Calculated properties

Crystal  Symmetry  Functional  Formation energy from the elements [eV atom⁻¹]  observed
CuHgSBr  #55  r2SCAN  -0.39  -
DyAcSi  #62  r2SCAN  -0.58  -
Tl2Cu9Se6  P4/mmm  r2SCAN+rVV10  -0.19  -
RhIrAs  #216  r2SCANh  -0.39  -
Rh<sub>6</sub>Ir<sub>4</sub>Pt  #12  r2SCAN  -0.03  -
Ni<sub>5</sub>Al  #10  r2SCAN  -0.21  -
delafossite AgScO2  R-3m  r2SCAN  -2.51  -
RhPdGe<sub>2</sub>  #14  r2SCAN  -0.51  -
MgAl<sub>2</sub>Se<sub>4</sub>  #166  r2SCAN+rVV10  -1.05  -
orthorhombic Ca2Si  Pnma  r2SCAN  -0.55  formation enthalpy -168 kJ/mol, or -0.5804 eV/atom (powder, 298 K, Knudsen effusion mass spectrometry and microbalance)
ZnAc<sub>2</sub>O<sub>4</sub>  #64  r2SCAN  -3.02  -
Rh<sub>2</sub>GaSn<sub>2</sub>  #164  r2SCAN  -0.49  -
zircon-type ZrSiO<sub>4</sub>  -  r2SCAN+rVV10  -3.48  formation enthalpy -2033.4 kJ/mol, or -3.5125 eV/atom (zircon, 298 K)
KBaPt<sub>2</sub>  #59  PBE  -0.46  -
IrB<sub>2</sub> (iridium diboride)  #12  r2SCAN+rVV10  -0.02  -
Ba<sub>5</sub>Al<sub>4</sub>SnO<sub>13</sub>  #194  r2SCAN  -3.01  -
Ho<sub>2</sub>RuPt  #225  r2SCAN  -0.89  -
NiGaSi  #216  r2SCAN  -0.35  -
KSiHS  #62  r2SCAN+rVV10  -0.76  -
ZrO(TeO3)  P21/c  r2SCAN+D4  -2.43  -
CaHf<sub>4</sub>Pd<sub>3</sub>  #123  r2SCAN  -0.57  -
Hf<sub>2</sub>Pd<sub>3</sub>Au<sub>3</sub>  #115  r2SCAN  -0.69  -
KSb(PO<sub>4</sub>)<sub>2</sub>  #148  r2SCAN  -2.17  -
NaReN<sub>2</sub>  #194  r2SCAN  -0.47  -